First-principles data

monoclinic Hg₂Ag₃Sc (C2/m, #12), (001)-oriented surface; DFT (r2SCAN); surface formation energy 0.57 J m-2
hexagonal Re₄MoC₃ (P6̄m2, #187); DFT (r2SCAN); cell volume per atom 11.2 Å³ per atom
Mg6PtO8 (Cmcm), (001) surface; DFT (r2SCAN); surface formation energy 1.26 J m-2
Hf2AsN2 (C2/m); HSEsol; computed Eg 0.20 eV
orthorhombic BeCdMg₂S₄ (Pmn2₁, #31); r²SCAN+rVV10; ΔEf -1.31 eV atom⁻¹
stannite-type SnHgCu₂Te₄; DFT (r2SCAN); cell volume per atom 30.3 Å³ per atom
orthorhombic Pd₃Cs₂Se₄ (Fmmm, #69); the study of doping limits (r²SCAN, against HSE06's band edges); p-type doping limit above the VBM -0.86 eV; n-type doping limit (E_CBM − EF) -0.28 eV
orthorhombic Ru₂AgO₄ (Pnma, #62); DFT (r2SCAN); net magnetization 0.00 Bohr magnetons per atom
orthorhombic Au₂Pt₇Mn₃ (C222₁, #20), (110)-oriented surface; DFT (r2SCAN); surface formation energy 1.60 J m-2
orthorhombic W₂TaC₂N (Amm2, #38), no spin; DFT (r2SCAN); cell volume per atom 10.6 Å³ per atom
hexagonal Pb₂AgBa₂AsTe₃ (P6̄m2, #187); r²SCAN+rVV10; shear modulus of elasticity 25 GPa; modulus of elasticity 63 GPa
tetragonal BiCuTi₃ (P4/nmm, #129); DFT (r2SCAN); cell volume per atom 18.0 Å³ per atom
tetragonal ordered K₀.₅Na₀.₅S₂ (I4̄2d, #122); r²SCAN+rVV10; compression modulus 21 GPa
monoclinic copper(II) hydrogen sulfate (P2₁/c, #14); r²SCAN+U+rVV10; shear modulus of elasticity 19 GPa; modulus of elasticity 49 GPa
orthorhombic Hf₂BiCsS₆ (Pnma, #62); hybrid DFT (HSE06); computed direct gap Eg^dir 1.94 eV
Cs2NaLaH6 (Fm-3m); hybrid DFT (HSE06); computed direct gap Eg^dir 3.42 eV; density ρ 3.30 g/cm3
orthorhombic TiSi₂P₂SeS (Pnma, #62); DFT (r2SCAN); density ρ 3.00 g/cm3; E_hull (compound itself excluded from the hull) 12 meV atom⁻¹; E_coh 4.45 eV atom⁻¹; Fermi-level density of states 0.03 per eV per atom
cubic Zn₃MgLi₄N₄ (P4̄3m, #215); hybrid DFT (HSE06); computed Eg 2.39 eV
tetragonal Al₄Ac (I4/mmm, #139); DFT-PBEsol; shear modulus of elasticity 30 GPa; modulus of elasticity 79 GPa
monoclinic Al₁₄Mg₃O₂₄ (Cm, #8); DFT (r2SCAN); compression modulus 201 GPa
cubic Al₆Cu₄P₁₆S (Fd3̄m, #227); hybrid DFT (HSE06); computed Eg 0.00 eV
orthorhombic Gd₃NTe₃ (Pnma, #62); r²SCAN+rVV10 (remark: the magnetic order is undecided); net magnetization 1.00 Bohr magnetons per atom
monoclinic Al₂BeCaLi₂N₄ (Pc, #7); HSEsol; computed direct gap Eg^dir 4.27 eV; density ρ 2.88 g/cm3; E_hull (compound itself excluded from the hull) 115 meV atom⁻¹
CaLa8Pd6 (R-3); DFT (r2SCAN); density ρ 7.06 g/cm3; E_hull (compound itself excluded from the hull) 14 meV atom⁻¹; E_coh 4.55 eV atom⁻¹; Fermi-level density of states 1.03 per eV per atom
rhombohedral Zr₂CO (R3̄m, #166); DFT (r2SCAN); cell volume per atom 12.7 Å³ per atom
tetragonal AlV (P4/mmm, #123); DFT (r2SCAN); highest magnetic moment on any atom 1.74 μ_B; Js 0.00 T; absolute DOS spin polarization at EF 0.00 %; min(E_non-FM) − EFM -45 meV per magnetic atom
orthorhombic HfInCuS₃ (Cmcm, #63); hybrid DFT (HSE06); computed direct gap Eg^dir 1.31 eV; computed Eg^SOC 1.31 eV
trigonal molybdenum sulfide selenide (P3m1, #156); DD-r²SCANH with spin-orbit coupling; computed Eg 1.18 eV; vs measured: MoSeS (Janus 1H monolayer, P3m1): optical gap 1.75 eV (monolayer, 77 K, photoluminescence)
triclinic Hf₈O₁₃Se₃ (P1, #1); DFT (r2SCAN); ΔEf -3.25 eV atom⁻¹
triclinic Nb₄Na₁₃O₁₇ (P1̄, #2), element: O, face: (1 0 1); DFT (r2SCAN); formation energy of a surface O vacancy 0.00 eV
monoclinic Ca₂BaLi₄Si₂N₆ (C2/m, #12), (201)-oriented surface; DFT (r2SCAN); IP 2.18 eV
CdSb32O47 (P1); r²SCANh; ΔEf -1.32 eV atom⁻¹